{"compound": "tetragonal PbBr2", "space_group": "P4_2/mnm", "system": "+0.5% biaxial strain in the (001) plane", "method": "MACE-MPA-0+D3(BJ) (machine-learned potential)", "energy difference ΔE with respect to the unstrained lattice [meV/atom]": 0.149, "average in-plane stress (σ_xx + σ_yy)/2 (tensile > 0) [GPa]": 0.125}
{"compound": "trigonal Ba3Si6N2O12", "space_group": "P-3", "method": "r²SCAN", "atomic volume [Å3/atom]": 13.8}
{"compound": "tetragonal MgScSe2I", "space_group": "I-4m2", "method": "PET-MAD-S 1.6+D3(BJ) (machine-learned potential)", "ΔE_f [eV atom⁻¹]": -1.46}
{"compound": "rhombohedral Sr4PdO6", "space_group": "R-3c", "method": "GGA-PBE", "atomic volume [Å3/atom]": 15.2}
{"compound": "full-Heusler Co2MnGa", "method": "r²SCAN", "total magnetic moment per atom [μB/atom]": 1.08, "experiment": "saturation moment per atom 1.01 μB (cubic Heusler)"}
{"compound": "PtPdNi2Ge4", "space_group": "Pm", "system": "-2.4% uniaxial strain along [010]", "method": "GGA-PBEsol", "atomic volume [Å3/atom]": 14.6}
{"compound": "cubic Li3Bi", "space_group": "Fm-3m", "system": "at 2 GPa", "method": "WC", "computed lowest direct bandgap [eV]": 1.433}
{"compound": "orthorhombic Gd4CuCoO8", "space_group": "Cmmm", "method": "PBE+U", "lattice parameter along the a axis [Å]": 5.339, "b-axis length [Å]": 12.44, "unit-cell parameter c [Å]": 5.344}
{"compound": "tetragonal Mn3Fe2Ni5", "space_group": "P4/mmm", "method": "GGA-PBEsol", "remark": "doubtful: it includes the strain energy of another functional's geometry", "ΔE_f [eV atom⁻¹]": 0.08}
{"compound": "Sn2CSi", "space_group": "P-4m2", "method": "LAK", "atomic volume [Å3/atom]": 22.2}
{"compound": "orthorhombic InGaAl2Sb4", "space_group": "Pmm2", "method": "r²SCAN", "m_h* (harmonic average over directions) [m₀]": 0.131, "Voigt–Reuss–Hill shear modulus [GPa]": 30.12, "VRH-averaged elastic modulus E [GPa]": 75.73}
{"compound": "orthorhombic TaTi3Si8", "space_group": "Pmm2", "method": "PET-OMAD-S (machine-learned potential)", "ΔE_f [eV atom⁻¹]": -0.61}
{"compound": "rhombohedral CuAsC2O6", "space_group": "R-3", "method": "GGA-PBEsol", "remark": "doubtful", "m_e* [m₀]": 1.85}
{"compound": "rhombohedral V2O3", "system": "+1.5% uniaxial strain along [0001]", "method": "PET-OMat-S (machine-learned potential)", "atomic volume [Å3/atom]": 10.8, "experiment": "unstrained V2O3 (R-3c): volume 9.88 Å³/atom (diffraction)"}
{"compound": "monoclinic W4Se5Te3", "space_group": "Cm", "method": "HSE06@PBE", "remark": "doubtful: the k-points may have missed a band edge, or a crossing of bands", "computed energy gap [eV]": 1.22}
{"compound": "rhombohedral Zn2SnSiO6", "space_group": "R3", "method": "GGA-PBE", "m_h* (harmonic average over directions) [m₀]": 2.165}
{"compound": "lacunar spinel Mo4GaSe8", "method": "SevenNet-l3i5 (machine-learned potential)", "atomic volume [Å3/atom]": 21.0, "experiment": "volume 20.20 Å³/atom (65 K, diffraction)"}
{"compound": "rhombohedral PbSi4C3Ge2", "space_group": "R3m", "system": "at 4 GPa", "method": "GFN1-xTB (tight binding)", "atomic volume [Å3/atom]": 15.5}
{"compound": "orthorhombic Rb2PtS2", "space_group": "Immm", "method": "GGA-PBE", "m_e* [m₀]": 0.72}
{"compound": "hexagonal Ti3TaNb2C6", "space_group": "P-6m2", "method": "GGA-PBEsol", "ΔE_f [eV atom⁻¹]": -0.10}
{"compound": "orthorhombic TiTaMo2", "space_group": "Imm2", "method": "EAM (force field)", "bulk modulus [GPa]": 191}
{"compound": "Ge5Sn", "space_group": "R32", "method": "GGA-PBE", "atomic volume [Å3/atom]": 21.6}
{"compound": "trigonal MgGeN2", "space_group": "P3m1", "method": "SevenNet-l3i5 (machine-learned potential)", "Voigt–Reuss–Hill shear modulus [GPa]": 64.61, "VRH-averaged elastic modulus E [GPa]": 167.4, "C11 [GPa]": 239.1, "C12 [GPa]": 110.5, "C13 [GPa]": 70.54, "C33 [GPa]": 248.9}
{"compound": "trigonal GaB5N4As2", "space_group": "P3m1", "method": "GFN1-xTB (tight binding)", "computed energy gap [eV]": 0.00}